## TiRuSi in Pnma
LDA results
volume: 13.9 Å³ per atom
lab value: TiRuSi (Ima2): volume 14.16 Å³/atom (diffraction)

## Y3Co2Zn in P4/mmm
HSE06 results
volume: 21.5 Å³ per atom

## InGaAlP3 in Cm
GFN1-xTB (tight binding) results
volume: 23.1 Å³ per atom

## SiSn in Pmma, +1.2% biaxial strain in the (001) plane
PBEsol results
volume: 26.9 Å³ per atom

## OsGa in Pm-3m
HISS results
volume: 13.5 Å³ per atom

## HfTeH2 in Pmn21
HSE06 results
volume: 13.7 Å³ per atom

## SrCr2C2 in I4/mmm, (001) biaxial strain, ε = -1%
vdW-DF-cx results
volume: 13.6 Å³ per atom

## Fe3CoPt2 in P4/mmm
HISS results
remark: doubtful: it relaxed to a cell whose proportions differ from the given one's by over 8%
volume: 13.7 Å³ per atom

## epsilon-InSe
MACE-MPA-0+D3(BJ) (machine-learned potential) results
volume: 30.2 Å³ per atom

## Ca2Cu2AsSb in Amm2
optB88-vdW results
volume: 22.3 Å³ per atom

## CuAsS in P-3m1, (10-10) biaxial strain, ε = -0.8%
MACE-MPA-0 (machine-learned potential) results
volume: 19.7 Å³ per atom
lab value: unstrained CuAsS (Pnma): volume 19.37 Å³/atom (diffraction)

## BaCaPt2O6 in Amm2
r2SCAN+D3(BJ)-ATM results
volume: 12.5 Å³ per atom

## Mg2Cu3Ge in R-3m
r2SCAN results
volume: 14.5 Å³ per atom

## Ta4AgPd5 in Cmmm
PBEsol results
volume: 15.8 Å³ per atom

## Ge2MnSe4 in R-3m, at 3 GPa
rVV10 results
volume: 21.7 Å³ per atom

## In7N3As3Sb in Imm2, -2.4% strain applied along the [001] axis
HSEsol results
volume: 22.0 Å³ per atom

## TaNb6Pd in I4/mmm
HSE06 results
volume: 17.5 Å³ per atom

## NaLi3B2F10 in C2/m
PET-OMat-S (machine-learned potential) results
volume: 11.4 Å³ per atom

## Mg2Ti2Pd in I4/mmm
OFR2 results
volume: 17.7 Å³ per atom

## α-N in Pa-3, under 1 GPa pressure
rVV10 results
remark: doubtful: two programs disagree under rVV10
volume: 17.4 Å³ per atom

## HgBe3S3Te in R3m
r2SCAN results
volume: 19.2 Å³ per atom

## gamma-CuBr in F-43m, under 1 GPa pressure
r2SCAN results
volume: 22.2 Å³ per atom
lab value: CuBr (F-43m) at ambient pressure: volume 23.09 Å³/atom (diffraction)

## NbRuCu in P63/mmc
MACE-MPA-0 (machine-learned potential) results
volume: 14.5 Å³ per atom

## Ba4Mg3ZnAl2 in Cm
r2SCAN+SOC results
volume: 33.9 Å³ per atom